Computed values

[r2SCAN+rVV10] orthorhombic NbO(SeO3)F (No. 19): calculated E_gap = 3.40 eV
[DFT-r2SCAN] Ti6Pt2CN (R-3): calculated E_gap = 0.00 eV
[rev-vdW-DF2] monoclinic TaNb2Te5 (No. 12): calculated E_gap = 0.00 eV
[r2SCAN+rVV10] Zn11Sn3Ge4Sb2Te10 (P3m1): calculated E_gap = 0.00 eV
[DFT-HSE06] cubic terbium(III) hydride (No. 223) (remark: 4f levels left out): calculated E_gap = 1.05 eV
[DFT-r2SCAN] orthorhombic ZrFeSn2 (No. 65): calculated E_gap = 0.00 eV
[DFT-r2SCAN] tetragonal W2CuSn (No. 129): calculated E_gap = 0.00 eV
[DFT-r2SCAN] Al2BN3 (C2): calculated E_gap = 2.60 eV
[DFT-HSE06] rhombohedral Rb2NaMoO3F3 (No. 160), without spin polarization: calculated E_gap = 5.47 eV
[r2SCAN+U] LaCoO3 (R-3c): calculated E_gap = 1.65 eV [measured: band gap = 0.6 eV (rhombohedral distorted perovskite)]
[r2SCAN+rVV10] hexagonal Sc3MgPtP5 (No. 186): calculated E_gap = 0.00 eV
[DFT-r2SCAN] orthorhombic BaTe2O7 (No. 63): calculated E_gap = 1.60 eV
[DFT-r2SCAN] triclinic Ba2HfNbTe6 (No. 1): calculated E_gap = 0.55 eV
[r2SCAN+rVV10] monoclinic TiRu2P3 (No. 11): calculated E_gap = 0.00 eV
[r2SCAN+rVV10] Zn3NiTe5 (P21): calculated E_gap = 0.00 eV
[HSE06+D3] monoclinic ScSn2SbS6 (No. 14): calculated E_gap = 1.55 eV
[DFT-r2SCAN] hexagonal BaFeSn (No. 194): calculated E_gap = 0.00 eV
[DFT-HSE06] MoAgAsS (R3m): calculated E_gap = 0.91 eV
[r2SCAN+U] monoclinic AuHfTiO5 (No. 14): calculated E_gap = 1.38 eV
[DFT-r2SCAN] Pt3P2 (Cm), no spin: calculated E_gap = 0.00 eV
[DFT-r2SCAN] monoclinic Fe3Cu5 (No. 12): calculated E_gap = 0.00 eV
[DFT-HSE06] monoclinic Sr4Y4Mn2Fe3Zr3O24 (No. 9): calculated E_gap = 2.10 eV
[DFT-r2SCAN] cubic TiNbVIn (No. 216): calculated E_gap = 0.00 eV
[DFT-HSE06] NaAg2Cu2Fe5Se10 (I-4): calculated E_gap = 1.56 eV